Simulation summary

crystal; symmetry; case; theory; remark; result; lab value
V2MoFe; Fm-3m, cubic; (110) surface, t_film = 4.1 Å; HSE06 hybrid DFT; doubtful: it includes the strain energy of another functional's geometry; surface energy per unit area 3.08 J/m^2; -
barium zirconate; I4/mcm, tetragonal; substitutional Co impurity at the Zr site (Co_Zr), 1 of 6 replaced; DFT (PBEsol); -; "calculated widest gap in the density of states around E_F 1.034 eV; calculated energy gap between occupied and unoccupied states 0.000 eV"; undoped BaZrO3 (cubic perovskite, Pm-3m): band gap = 4.76 eV (UV-visible transmittance)
cubic magnesium peroxide; -; substitutional B impurity at the O site (B_O), 1 of 32 replaced; HSE06 hybrid DFT; doubtful: it includes the strain energy of another functional's geometry; substitutional energy 4.38 eV; -
MgRhSb; F-43m; -; TM; -; density of states N(E) averaged over approximately E_F ± 0.4 eV 0.582 states/eV per atom; -
Li2NiO2; P-3m1, trigonal; (0001) surface, t_film = 4.9 Å; HSE12s; -; magnetization M 0.40 μB per atom; -
NpPd2Ge2; I4/mmm, tetragonal; (100) surface, t_film = 4.1 Å; DFT-LDA; -; work function 4.52 eV; -
Ca2Au4Zn3Sn; P-4m2, tetragonal; neutral Zn vacancy (V_Zn) (8-fold site), 30-atom supercell, referenced to the pure elements; PET-OMAD-S (machine-learned potential); -; energy of formation 0.71 eV; -
SrCr2As2; I4/mmm; neutral H interstitial, 25-atom cell, from the pure elements; r2SCAN+rVV10; "not the ground state; doubtful: it includes the strain energy of another functional's geometry"; energy of formation 0.15 eV; -
Ti4VN4; I4/m, tetragonal; (001) surface, t_film = 8.4 Å; r2SCAN+D3(BJ); -; density of states N(E) averaged over approximately E_F ± 0.2 eV 0.460 states/eV per atom; -
Co6Ni3Cu; Amm2, orthorhombic; -; HSE06 hybrid DFT; -; "density of states N(E) averaged over approximately E_F ± 0.4 eV 0.261 states/eV per atom; spin polarization near E_F -20.53 %; maximum local spin moment 2.154 μ_B"; -
SrCaIr2In8; Pmm2; -; r2SCAN+rVV10; -; density of states N(E) averaged over approximately E_F ± 0.4 eV 0.266 states/eV per atom; -
D019 MoIr3; -; -; r2SCAN meta-GGA; -; "lattice parameter a 5.510 Å; unit-cell parameter c 4.397 Å"; a = 5.487, c = 4.385 Å (diffraction)
RbLiGeF6; P312, trigonal; (11-20) surface, t_film = 7.8 Å; HISS+SOC; -; calculated electronic band gap 6.54 eV; -
CoSnF6; R-3, rhombohedral; (10-10) surface, t_film = 7.6 Å; DFT (PBEsol); -; magnetization M 0.38 μB per atom; -
Fe3CoNi6; P21/m, monoclinic; (010) surface, t_film = 6.0 Å; r2SCAN meta-GGA; -; magnetization M 1.54 μB per atom; -
Mn8Co4SiGe3; P-43m; -; PET-OMat-S (machine-learned potential); -; "G_VRH 95.80 GPa; isotropic Young's modulus in the Voigt–Reuss–Hill (VRH) scheme 249.0 GPa; ω_max(Γ) of the simulation cell 333.7 1/cm; energy of mixing ΔE_mix (reference states: Mn2CoGe and Mn2CoSi, both in space group F-43m) 2.221 meV/atom; Poisson's ratio (Voigt–Reuss–Hill average) 0.299; polycrystalline P-wave velocity 6.381 km s⁻¹"; -